DFT results

| Formula | Symmetry | System | Method | Remark | Result | experimental value |
|---|---|---|---|---|---|---|
| GeTiCSn | Pmm2 | +1% biaxial strain in the (001) plane | DFT-PBE | - | d_max from C to its first coordination shell 2.176 Å; lattice strain perpendicular to the (001) planes -0.918 % | - |
| TaTiSi | F-43m | - | MACE-MPA-0 (machine-learned potential) | - | average volume per atom 18.3 Å³ per atom | - |
| magnesium diiodide | R-3m | (0001) plane strained biaxially by +3% | PBEsol+D3(BJ) | - | average volume per atom 33.1 Å³ per atom | unstrained MgI2 (P-3m1): volume = 34.18 Å³/atom (150 K, diffraction) |
| HfNbTi2O8 | P422 | -0.8% biaxial strain in the (100) plane | DFT-PBEsol | - | largest local magnetic moment (spin contribution) 0.540 Bohr magnetons | - |
| ScPb2TaO6 | Amm2 | +3% biaxial strain in the (100) plane | DFT-PBE | - | d_max from Sc to its first coordination shell 2.275 Å; lattice strain perpendicular to the (100) planes -1.980 % | - |
| fcc platinum | - | - | DFT-PBEsol | - | average DOS within approximately ±0.2 eV of the Fermi level 1.764 states/eV per atom; average Fermi velocity 4.380 10⁵ m/s; GH 63.37 GPa; polycrystalline Young's modulus (Hill) 177.2 GPa; elastic modulus C11 358.1 GPa; elastic modulus C12 254.3 GPa | shear modulus = 61 GPa (fcc, commercial purity), Young's modulus = 170 GPa (fcc, 293 K), C11 = 346.7 GPa (single crystal, 300 K), C12 = 251 GPa (fcc) |
| 2H-WS2 | P63/mmc | - | GW (G₀W₀@PBEsol) | - | theoretical bandgap 1.39 eV | band gap = 1.35 eV (layer-type) |
| antiperovskite AlNTi3 | - | - | DFT-PBEsol | - | E_f -1.06 eV per atom | - |
| GaAl4P4As | R3m | - | GFN1-xTB (tight binding) | - | average volume per atom 21.6 Å³ per atom | - |
| CFKO3Sr | P-6m2 | uniaxial [0001] strain of +1.5% | DFT-PBEsol | - | theoretical direct band gap 4.116 eV | unstrained CFKO3Sr (P-6m2): optical gap = 6.36 eV (single crystal, UV transmission cut-off wavelength) |
| CdHg2STe2 | Imm2 | - | SevenNet-0 (machine-learned potential) | - | E_f -0.28 eV per atom | - |
| W2Mo2SSe7 | P3m1 | -1.5% biaxial strain in the (0001) plane | PBE+D3(BJ) | - | theoretical bandgap 0.70 eV | - |
| SrCaTi2O6 | Cmcm | +1% biaxial strain in the (001) plane | rigid-ion Morse (force field) | - | average volume per atom 11.8 Å³ per atom | - |
| zincblende GeSn | - | at 4 GPa | MACE-MPA-0 (machine-learned potential) | - | GH 24.45 GPa; polycrystalline Young's modulus (Hill) 67.30 GPa; elastic modulus C11 112.1 GPa; elastic modulus C12 79.74 GPa; elastic modulus C44 32.24 GPa | - |
| 2H-CuGaO2 | P63/mmc | - | PET-OMAD-S (machine-learned potential) | without LO-TO splitting | highest-frequency Γ mode without LO–TO splitting 744 cm-1 | CuGaO2 (rhombohedral delafossite, R-3m): highest zone-centre phonon = 729 cm⁻¹ (Raman spectroscopy) |
| CsLiAu2Cl6 | I-4m2 | - | hybrid DFT (HSE06) | - | theoretical bandgap 0.99 eV | - |
| Al3O6Sc | R3 | - | MACE-MPA-0 (machine-learned potential) | - | E_f -3.25 eV per atom | - |
| beta-trisilicon tetranitride | - | uniaxial [11-20] strain of +4.5% | GFN1-xTB (tight binding) | - | theoretical bandgap 4.49 eV | unstrained Si3N4 (amorphous): band gap = 5.0 eV (298 K) |
| In6SSe5 | - | freestanding sheet, +2% uniaxial strain along the shortest lattice vector | DFT (r2SCAN) | - | VBM depth below vacuum 6.24 eV | - |
| Al2AsP | P-4m2 | - | DFT-PBEsol | - | lattice constant a 3.943 Å; lattice parameter c 5.572 Å; mass per unit volume 3.065 g cm⁻³; average nearest-neighbor distance ⟨dNN⟩ 2.400 Å | - |
| L10 PdZn | P4/mmm | uniaxial [001] strain of -1.6% | DFT-PBEsol | - | average DOS within approximately ±0.2 eV of the Fermi level 0.216 states/eV per atom; average Fermi velocity 11.17 10⁵ m/s; E_strained − E_unstrained 0.916 meV atom⁻¹; σ (uniaxial, tension positive) -1.189 GPa | - |
| AlAsBN | P-6m2 | - | DFT (LDA) | - | average volume per atom 16.4 Å³ per atom | - |
| lanthanum disilicide | P4132 | - | rSCAN | - | average DOS within approximately ±0.4 eV of the Fermi level 0.669 states/eV per atom | - |
| As2Ga6P3Sb | P3m1 | - | PBE0 | doubtful: the step to a band edge, which was taken from another method's bands, may not hold here | theoretical direct band gap 0.588 eV | - |